DFT results

Calculations on a neutral W interstitial in W2C in P-31m (27-atom cell) with r²SCAN yield a density of states within about 0.4 eV of the Fermi level of 0.431 states/eV per atom.
With PBE+D3(BJ), we obtain for trigonal Nb2Mo2Se6TeS in P3m1 a density of states within about 0.4 eV of the Fermi level of 0.447 states/eV per atom.
With r2SCAN+rVV10, we obtain for a neutral Bi vacancy (5-fold site) in BiCl in C2/m (24-atom cell) a calculated widest gap near the Fermi level of 0.819 eV and a calculated gap between filled and empty levels of 0.000 eV.
With GGA-PBE, we obtain for melonite (NiTe2) a volume of 23.2 Å³ per atom. In experiments on it, the volume is 22.94 Å³/atom (diffraction).
Calculations on monoclinic Sc4Fe3CoRh4 in P2/m with DFT-LDA (remark: doubtful: it includes the strain energy of another functional's geometry) yield an energy of formation of -0.51 eV per atom.
Calculations on orthorhombic CuSiO3 in Pmma with PBE+D3(BJ) (remark: not the ground state) yield an energy of formation of -1.81 eV per atom.
With GGA-PBE, we obtain for the orthorhombic CoNiGeSi(010) surface in Pmc21 (thickness t = 5.8 Å) (remark: doubtful: it includes the strain energy of another functional's geometry) a surface energy of 2.16 J/m².
Calculations on trigonal Li4Fe4S4Te3Se in P3m1 with DFT-LDA yield a volume of 18.1 Å³ per atom.
Calculations on monoclinic Ag2AlInTe4 in C2 with MS2 yield a calculated band gap of 0.91 eV.
With GGA-PBEsol, we obtain for triclinic Zn2InAl3O8 in P1 a lattice constant a of 3.148 Å, a lattice constant b of 5.498 Å and a lattice constant c of 8.676 Å.
Calculations on the monoclinic ZrTiSi2(010) surface in P21/m (thickness t = 3.7 Å) with DFT-LDA yield a density of states within about 0.2 eV of the Fermi level of 0.740 states/eV per atom.
Calculations on the 2H-AlN(11-20) surface (thickness t = 9.3 Å) with GGA-PBEsol yield a calculated band gap of 3.01 eV. As measured, bulk AlN (wurtzite, P63mc) has a band gap of 6.2 eV (300 K, direct).
With r2SCAN+D4, we obtain for a neutral O interstitial in orthorhombic SiSe2 in Ibam (36-atom cell) a calculated widest gap near the Fermi level of 1.917 eV and a calculated gap between filled and empty levels of 1.917 eV. In the lab, undoped SiSe2 (phase not stated) shows a band gap of 2.4 eV.
Calculations on triclinic GeSi2 in P-1 with HSE yield a calculated band gap of 1.12 eV.
Calculations on the (110) surface of Lu2Si2O7 in C2/m (15.9 Å film) with GGA-PBE yield an ionization potential of 6.60 eV.
Calculations on a neutral vacant tungsten site in hexagonal NbW2SnS8 in P-6m2 (36-atom supercell) with r2SCAN+rVV10 yield a density of states within about 0.4 eV of the Fermi level of 0.252 states/eV per atom.
Calculations on a 2D sheet of SnSe2 (+1.5% in-plane biaxial strain) with GGA-PBEsol yield a lattice constant a of 3.855 Å and a height between the outermost atoms of 3.135 Å.
With AM05, we obtain for orthorhombic HfPtGe2 in Pmn21 (remark: doubtful: it includes the strain energy of another functional's geometry) an energy of formation of -0.51 eV per atom.
With GGA-PBE, we obtain for a neutral vacant silicon site (10-fold site) in rhombohedral RuPdSi4 in R-3m (supercell size: 24 atoms, reference: pure elements) a defect formation energy of 1.28 eV.
With DFT-LDA, we obtain for the wurtzite ZnS(11-20) surface (thickness t = 9.5 Å) an ionization potential of 6.34 eV. Experiment gives ZnS (phase not stated) an ionisation energy of 7.5 eV.
Calculations on the (100) surface of Mg3Zn2O5 in C2/m (13.0 Å film) with GGA-PBEsol yield a surface energy of 2.61 J/m².
Calculations on the NiAs-type AlAs(11-20) surface in P63/mmc (thickness t = 5.6 Å) with GGA-PBEsol yield a density of states within about 0.4 eV of the Fermi level of 0.374 states/eV per atom.
Calculations on the orthorhombic Ta2WMo2(010) surface in Fmmm (thickness t = 9.1 Å) with GGA-PBEsol yield a density of states within about 0.2 eV of the Fermi level of 0.785 states/eV per atom.
Calculations on monoclinic Ca2Si2As3Br3 in Cm with PBE0 (remark: doubtful: the step to a band edge, which was taken from another method's bands, may not hold here) yield a calculated band gap of 0.00 eV.
Calculations on the orthorhombic TiGeO4(010) surface in Cmmm (thickness t = 16.3 Å) with GGA-PBE yield a mean distance to the nearest neighbour of 1.896 Å, a distance between the film's outermost nuclei of 15.63 Å and a shortest distance between two atoms of 1.818 Å.
With GGA-PBE, we obtain for baddeleyite-type TiO2 in P21/c a lattice constant a of 4.855 Å, a lattice constant b of 4.907 Å, a lattice constant c of 5.102 Å, a density of 4.435 g/cm³, a mean distance to the nearest neighbour of 1.910 Å and a β of the conventional cell of 100.2 °. In experiments on TiO2 (P21/c), the density is 4.72 g/cm³ (akaogiite).
With MACE-MPA-0 (machine-learned potential), we obtain for MgInAlO4 in R3m a volume of 11.5 Å³ per atom.
With GGA-PBEsol, we obtain for hexagonal ZrMoN2 in P-6 (remark: doubtful) a density of states within about 0.4 eV of the Fermi level of 0.275 states/eV per atom.
With PBE+D3(BJ), we obtain for hexagonal WSSe in P-6m2 a calculated widest gap near the Fermi level of 0.834 eV and a calculated gap between filled and empty levels of 0.834 eV. As measured, WSSe (P3m1) has an optical gap of 1.9 eV (film, 1 layer, 0 K, photoluminescence).
Calculations on the trigonal InAlNSb(11-20) surface in P3m1 (thickness t = 3.9 Å) with r²SCAN (remark: doubtful: it includes the strain energy of another functional's geometry) yield a surface energy of 0.20 J/m².
With rev-vdW-DF2, we obtain for Hf3ZrTi2C3N3 in P31m (remark: doubtful: it includes the strain energy of another functional's geometry) an energy of mixing from HfZrCN and HfTiCN in the P3m1 structure of 13.67 meV/atom.
With GGA-PBEsol, we obtain for an antimony substitutional on silicon (site 2 of 2) in coesite (SiO2) (1/8 substitution) a lattice constant a of 7.337 Å, a lattice constant b of 12.59 Å, a lattice constant c of 7.687 Å, a mean distance from the doped site to its 4 nearest neighbours of 1.983 Å and a change in volume per atom of 7.143 %.